monoclinic Ru3Cu4Al3 [No. 6], at 5 GPa | LDA | average DOS within approximately ±0.2 eV of the Fermi level: 0.493 states/eV per atom
VW2MoS8 [P3m1] | PBE+D3(BJ) | magnetization M: 0.07 Bohr magnetons per atom
tetragonal ordered MgS0.5Te0.25Se0.25 [No. 115] | PBEsol | E_f: -1.18 eV/atom
Mg2STe [P4/mmm], at 2 GPa | PBE (remark: doubtful) | harmonic mean of the directional hole effective masses: 0.361 m₀
monoclinic NaMgBO3 [No. 15], -0.5% uniaxial strain along [100] | GLLB-SC | computed direct gap Eg,dir: 7.280 eV
WSSe, atomically thin sheet | PBE (remark: doubtful) | conduction band minimum below the vacuum level: 3.94 eV
ordered GaTe0.25Se0.25S0.5, atomically thin sheet | PBEsol+D3(BJ) | harmonic mean of the directional hole effective masses: 0.193 m₀
wurtzite zinc(II) sulfide [No. 186], +1.5% biaxial strain in the (10-10) plane | HSE06@PBE | computed energy band gap: 3.26 eV [observed: unstrained ZnS (2H, P63mc): band gap 3.91 eV (2 K, gap at Gamma)]
LaLuIn2O6 [I-42m] | r²SCAN | E_f: -2.59 eV/atom
tetragonal GeScInTe4 [No. 119] | MACE-MPA-0 (machine-learned potential) | cell volume per atom: 30.8 Å^3/atom
monoclinic NaVSe2O8 [No. 12] | PBE+U | magnetization M: 0.00 Bohr magnetons per atom
perovskite MgGeO3 [Pnma], +1% biaxial strain in the (001) plane, other dimensions held | PBEsol | electron effective mass: 0.37 m₀
tetragonal Al2NP [No. 115], +2.4% biaxial strain in the (110) plane, other dimensions held | PBE | strain-induced change in total energy: 13.79 meV per atom | mean in-plane stress (negative in compression): 5.822 GPa
rhombohedral ordered In0.4Al0.6N [No. 166] | r²SCAN (remark: doubtful) | electron effective mass: 0.24 m₀
zinc-blende CdTe [F-43m] | PBE (remark: without LO-TO splitting) | highest-frequency Γ mode without LO–TO splitting: 132 cm-1 [observed: highest zone-centre phonon 141 cm⁻¹ (Raman scattering)]
As4S3Se3 [Cm], -2.25% biaxial strain in the (100) plane, other dimensions held | PBE+D3(BJ) | average distance from each atom to its closest neighbor: 2.449 angstrom | smallest first-neighbour distance of arsenic: 2.313 angstrom | longest As bond length in the first coordination shell: 2.768 angstrom
Ta3W2Al5 [P4/mmm] | LDA | average DOS within approximately ±0.2 eV of the Fermi level: 0.567 states/eV per atom
tetragonal ordered AuCl0.75Br0.25 [No. 123] | PBE (remark: doubtful) | average DOS within approximately ±0.2 eV of the Fermi level: 0.216 states/eV per atom
vacancy-ordered double perovskite cesium hexachlorotellurate, -1.5% uniaxial strain along [110] | PBEsol | minimum optical phonon frequency ω_min at the Γ point (imaginary modes negative): 42.47 cm-1 | relative permittivity εr (electronic contribution, averaged over directions): 3.414 | long-wavelength refractive index n∞ averaged over polarisation directions: 1.848
MoSnS4 [P-6m2] | PBE+D3(BJ) (remark: without LO-TO splitting) | highest-frequency Γ mode without LO–TO splitting: 426 cm-1
hexagonal barium manganese trioxide [No. 185] | MACE-MPA-0 (machine-learned potential) | cell volume per atom: 14.6 Å^3/atom [observed: volume 13.46 Å³/atom (diffraction)]
orthorhombic disodium oxide [No. 62], +3% uniaxial strain along [100], other dimensions held | LDA (remark: doubtful: it includes the strain energy of another functional's geometry) | strain-induced change in total energy: 15.45 meV per atom
tin(II) sulfate, atomically thin sheet | PBEsol | conduction band minimum below the vacuum level: 3.65 eV
rhombohedral ordered Sn0.2Ge0.8S0.2Te0.8 [No. 160] | rev-vdW-DF2 (remark: doubtful) | harmonic mean of the directional hole effective masses: 0.185 m₀